Compound	Symmetry	System	Theory	Remark	Result	measured
In₂Al₂NAs₃	No. 156	-	DFT (PBEsol)	-	formation energy -0.17 eV per atom	-
Hg₅ZnS₂Te₄	No. 156	-	HSEsol	-	calculated band gap 0.00 eV	-
cubic Nb₃Sn	-	-	PET-MAD-S 1.6 (machine-learned potential)	doubtful: the cell is unstable against strain in DFT	longitudinal speed of sound in a polycrystal 4.864 km/s; transverse speed of sound in a polycrystal 2.467 km/s; elastic Debye temperature 309.8 K	Debye temperature 228 K (0 K, calorimetric, sintered at 1700 C)
CsNaBr2	P4/nmm	-1.5% biaxial strain in the (001) plane	N12-SX	-	calculated band gap 4.98 eV	-
chalcopyrite CuBSe2	I-42d	-4.5% biaxial strain in the (001) plane	r2SCAN meta-GGA	-	calculated band gap 1.84 eV	-
Ni7Cu2	P-31m	at 8 GPa	DFT (PBEsol)	-	magnetic moment 0.39 μB per atom	-
RuCuAl₃	No. 107	-	r2SCAN meta-GGA	-	density 6.033 g/cm³; mean distance to the nearest neighbour 2.555 Å; lattice constant a 3.122 Å; lattice constant c 13.87 Å; mean distance from the Ru site to its 14 nearest neighbours 2.773 Å	-
Li3PSSe3	Cm	-	DFT (PBEsol)	-	formation energy -0.79 eV per atom	-
wolframite InTaO4	P2/c	-2% biaxial strain in the (010) plane	DFT (PBEsol)	-	volume 11.9 Å³ per atom	unstrained InTaO4 (P2/c): volume 11.98 Å³/atom (diffraction)
MnFe₅Tl₄	No. 123	fixed MnFe₅Al₄ cell	HSE06 hybrid DFT	doubtful: a control may not isolate what it is meant to, or may not be quite as described	density of states within about 0.2 eV of the Fermi level 0.382 states/eV per atom; spin polarisation near the Fermi level -44.82 %; largest spin moment on one atom 3.406 μB	-
Fe2S3	R-3c	-	TPSS	doubtful: it includes the strain energy of another functional's geometry	formation energy -0.39 eV per atom	-
Ni₄Rh	No. 87	-	optPBE-vdW	-	formation energy 0.01 eV per atom	-
C₂₆H₁₂Se₈	No. 2	-	r2SCAN+D3(BJ)	without LO-TO splitting	highest zone-center phonon 3229 cm⁻¹	-
MgCd₂HgS₄	No. 121	under uniaxial strain of -0.8% in the [100] direction	DFT (PBEsol)	-	hole mass (harmonic mean over directions) 0.359 m_e; median energy of the optical transitions 5.405 eV; energy relative to the unstrained cell 0.148 meV/atom; uniaxial stress, positive in tension -0.206 GPa	-
Pb₂Sn₂SeTe₃	No. 12	-	MACE-MPA-0 (machine-learned potential)	-	formation energy -0.39 eV per atom	-
D1a WNi₄	-	ε_biax = +1.5% in the (110) plane	r2SCAN meta-GGA	-	volume 11.5 Å³ per atom	unstrained WNi4 (I4/m): volume 11.67 Å³/atom (diffraction)